First-principles data

| Compound | Space group | Case | Method | Remark | Result | lab value |
|---|---|---|---|---|---|---|
| IrNaS2 | P-3m1, No. 164 | - | r²SCAN | - | modulus of rigidity 44 GPa; Young modulus 113 GPa | - |
| Ba3FeMo2O12 | C2/c | element: O | r2SCAN+U | - | surface oxygen vacancy formation energy 0.50 eV | - |
| CoMoB4 | Pmma, No. 51 | - | r²SCAN | - | modulus of rigidity 190 GPa; Young modulus 460 GPa | - |
| SrB5C2N2H3 | Cmc2_1, No. 36 | - | evGW0 from r2SCAN | - | minimum vertical QP gap in eigenvalue-only self-consistent GW with fixed W (evGW0) 3.15 eV | - |
| GeSi5 | C2, No. 5 | - | the study of doping limits (r2SCAN+rVV10, against HSE06's band edges) | - | EF − EV at the p-type doping limit -0.29 eV; n-type doping limit below the CBM -1.05 eV; max(n-type doping limit below CBM, p-type doping limit above VBM) -0.29 eV | - |
| ordered Hf0.5Ti0.5O2 | C2/m, No. 12 | - | r²SCAN | - | magnetic moment per atom 0.00 Bohr magnetons per atom | - |
| LuGdRb2O4 | P2/m, No. 10 | (001)-oriented surface | r2SCAN+rVV10 | - | surface energy σ 0.78 J/m² | - |
| Li2Si7As6 | C2/m, No. 12 | - | HSE | - | calculated energy gap 1.12 eV | - |
| Nb2MoAu2 | I4/mmm | (001) surface, slab: large | RPBE | - | E_ads(H) from RPBE 0.02 eV; E_ads(Cl) from RPBE -0.56 eV; RPBE adsorption energy of H relative to that of Cl 0.58 eV | - |
| MgAl2As2Te | Cmc21 | - | r²SCAN | - | magnetic moment per atom 0.00 Bohr magnetons per atom | - |
| Au3Mg | I4/mmm, No. 139 | - | r²SCAN | - | V/N 17.3 A^3/atom | Au3Mg (Cmcm): volume 16.92 Å³/atom (diffraction) |
| Hf3Ti3BBi2 | P-62m, No. 189 | - | r²SCAN | - | density ρ 10.60 g/cm3; crystal binding energy relative to isolated atoms 5.18 eV/atom; DOS(EF) 0.50 per eV per atom | - |
| cadmium metagermanate ilmenite | R-3, No. 148 | (0001)-oriented surface | the study of adsorption in HSE06+D4 (starting from r2SCAN's structures) | at this coverage | energy change on hydrogen adsorption using the HSE06 hybrid functional with Grimme's D4 dispersion 0.46 eV | - |
| Sn4B2O11 | P-1 | - | HSE | - | calculated smallest valence-to-conduction band separation at the same k-point 3.15 eV; calculated band gap with SOC 3.03 eV | - |
| Al3Pd | Cmcm, No. 63 | (010)-oriented surface | GGA-PBEsol | - | WF 4.56 eV | - |
| YGeTe | P4/nmm, No. 129 | - | optB86b-vdW | - | enthalpy of formation -0.98 eV/atom | - |
| RuDySi2 | P2_1/m, No. 11 | neutral v_Dy defect, μ_Dy at the Dy-rich limit | r²SCAN | - | energy of formation 4.25 eV | - |
| Ba4Sr3LaO8 | I4/mmm | - | r2SCAN+rVV10 | - | enthalpy of formation -2.88 eV/atom | - |
| Cu6GdLa17O36 | Cm, No. 8 | - | r2SCAN+U | the magnetic order is undecided | maximum local moment m_max 6.83 μB; volume magnetization μ0M 0.09 T; energy of the lowest non-ferromagnetic order relative to the ferromagnetic state 0.0 meV per magnetic atom | - |
| Fe2BiO5 | Pbam, No. 55 | - | r2SCAN+U | - | enthalpy of formation -1.47 eV/atom | - |
| Y2VO4(AsO4) | I-4m2 | - | r²SCAN | - | enthalpy of formation -2.96 eV/atom | - |
| HfGe | Pnma, No. 62 | - | r²SCAN | - | calculated energy gap 0.00 eV | - |
| VCuO3 | R3c, No. 161 | - | r2SCAN+U | - | maximum local moment m_max 0.63 μB; volume magnetization μ0M 0.00 T; spin polarization ratio at the Fermi energy (absolute value) 100 % | - |
| LuPt5Si | P4/mmm | - | r²SCAN | - | modulus of rigidity 84 GPa; Young modulus 222 GPa | - |
| Cs2AuH2 | P21/m | (001) surface | r2SCAN+rVV10 | - | surface energy σ 0.23 J/m² | - |
| Sn16PbBe8Mg7P32 | P-4, No. 81 | - | r2SCANh | - | magnetic moment per atom 0.00 Bohr magnetons per atom | - |
| GeSi8 | P21/m | - | r2SCAN+rVV10 | - | magnetic moment per atom 0.00 Bohr magnetons per atom | - |
| AlZnPS | Pmn2_1, No. 31 | - | r²SCAN | - | density ρ 3.22 g/cm3; ΔE vs. competing phases -2 meV atom⁻¹; crystal binding energy relative to isolated atoms 3.72 eV/atom | - |
| Ta2CuLiS4 | P2_1/m, No. 11 | - | r²SCAN | - | magnetic moment per atom 0.00 Bohr magnetons per atom | - |
| In2TlMo3Nb3B6 | Pmmn, No. 59 | ISPIN = 1 | r2SCAN+rVV10 | - | density ρ 8.43 g/cm3; crystal binding energy relative to isolated atoms 6.12 eV/atom; DOS(EF) 0.353 per eV per atom | - |
| Al5InZn4S12 | P1, No. 1 | - | derived from HSE06, and from the study of self-trapping (r2SCAN, with the carrier's self-interaction removed), with any spin-orbit correction | - | calculated energy gap, corrected for any spin-orbit coupling, minus the depth of the self-trapped hole (STH) state measured from the VBM 2.15 eV | - |
| CsMgBeClF4 | F-43m | - | HSE | - | calculated energy gap 6.51 eV | - |